First-principles data

Compound	Space group	Case	Functional	Remark	Result	experiment
defect chalcopyrite cadmium thioaluminate	I4̄	+2% equibiaxial strain in (110)	rev-vdW-DF2	-	ΔE vs. the undeformed cell 4.698 meV per atom; average in-plane stress (σxx + σyy)/2 (tensile > 0) 1.663 GPa	-
Hg₂Cd₂SeTe₃	Pmmm	-	LDA	doubtful	DOS near EF (about ±0.2 eV) 0.421 states/eV per atom	-
MoTi₇N₈	P2/m	-	GGA-PBEsol	-	crystallographic density Dx 6.018 g/cm^3; average nearest-neighbor distance ⟨dNN⟩ 2.093 Å; unit-cell edge length a 5.170 Å; b lattice parameter 2.980 Å; cell parameter along the c axis 9.882 Å; β angle of the conventional unit cell 100.2 deg	-
h-BN-type magnesium oxide	-	P = 16 GPa	GGA-PBEsol	without LO-TO splitting	highest-frequency Γ mode without LO–TO splitting 612 cm^-1	MgO (rocksalt, Fm-3m) at ambient pressure: highest zone-centre phonon 396 cm⁻¹ (single crystal, 300 K, infrared spectroscopic ellipsometry)
Li₃NbS₄	P4̄3m	at the lattice parameters of Li₃CrS₄	BLYP	-	Poisson's ratio (Voigt–Reuss–Hill average) 0.277; vL (polycrystal) 3.463 km/s; vt (polycrystal) 1.922 km/s; elastic Debye temperature θD 209.1 K	-
InGaN₂	P3m1	-0.75% [11̄00] uniaxial strain	GGA-PBEsol	-	average transverse strain 0.207 %	-
cubic PbVO3	Pm-3m	spins ferromagnetic	WC	-	magnetic moment per atom 0.09 Bohr magnetons per atom	-
CsSnI₃ (cesium tin iodide)	Pm3̄m	at the lattice parameters of CsGeI₃	revPBE	-	theoretical band-gap energy 0.00 eV	-
1T-HfSe2	P-3m1	+2.4% shear strain between [11-20] and [0001]	PBE+D3(BJ)	without LO-TO splitting	highest-frequency Γ mode without LO–TO splitting 220 cm^-1	-
Mo₄S₄SeTe₃	Cm	-	PBE+D3(BJ)	-	unit-cell edge length a 26.45 Å; b lattice parameter 3.288 Å; cell parameter along the c axis 5.679 Å; crystallographic density Dx 6.700 g/cm^3; average nearest-neighbor distance ⟨dNN⟩ 2.491 Å; β angle of the conventional unit cell 102.2 deg	-
TiC	P63/mmc	-	GGA-PBE	-	DOS(EF) 0.253 states/eV per atom	-
Ag2PbTiO4	I-4m2	-	r²SCAN	-	magnetic moment per atom 0.02 Bohr magnetons per atom	-
Ni₃AgAl₄	Cmmm	at the lattice parameters of Ni₃AgZn₄	GGA-PBEsol	-	DOS near EF (about ±0.2 eV) 0.331 states/eV per atom	-
Cu₂OSe	P4̄m2	-	GGA-PBE	-	V/N 15.6 A^3/atom	-
Hg₂SeTe	P3m1	-	LDA	-	enthalpy of formation -0.17 eV per atom	-
Cu₂SnO₄	Fd3̄m	-	MACE-MPA-0 (machine-learned potential)	doubtful: the cell is unstable against strain in DFT	elastic constant C11 138.5 GPa; elastic constant C12 160.1 GPa; elastic constant C44 58.76 GPa	-
Cs₂LiInI₆	P4/mmm	-	MACE-MPA-0 (machine-learned potential)	-	G_VRH 5.21 GPa; VRH-averaged elastic modulus E 13.45 GPa; elastic constant C11 29.90 GPa; elastic constant C12 7.87 GPa; elastic constant C13 6.28 GPa; elastic constant C33 9.95 GPa	-
Cd3HgZn2Se6	P3m1	-	GGA-PBE	doubtful: the gap is so narrow that the bands may be inverted	electron band mass 0.05 mₑ	-
W₂N (ditungsten nitride)	P4₂/mnm	at the lattice parameters of Ti₂N	revPBE	-	DOS near EF (about ±0.2 eV) 0.557 states/eV per atom	-
CsCoNiF6	Imma	-	PBE+U	-	highest spin moment of any atom 3.260 μ_B	-
PdPt3Te4	Cm	+1% biaxial strain in the (010) plane	PBE+D3(BJ)	-	DOS near EF (about ±0.2 eV) 0.514 states/eV per atom; ΔE vs. the undeformed cell 1.390 meV per atom; average in-plane stress (σxx + σyy)/2 (tensile > 0) 0.949 GPa	-
CdSc₂O₄	Fd3̄m	at the lattice parameters of CdIn₂O₄	GGA-PBE	-	lowest q = 0 optical phonon frequency ν_opt (minus sign if imaginary) 108.5 cm^-1	-
HT-lithium cobalt oxide	-	-	MACE-MPA-0 (machine-learned potential)	-	bulk modulus K 146 GPa	bulk modulus 149.2 GPa
Ca2OsO4	Cmce	-	MACE-MPA-0 (machine-learned potential)	-	lowest q = 0 optical phonon frequency ν_opt (minus sign if imaginary) -111.5 cm^-1	-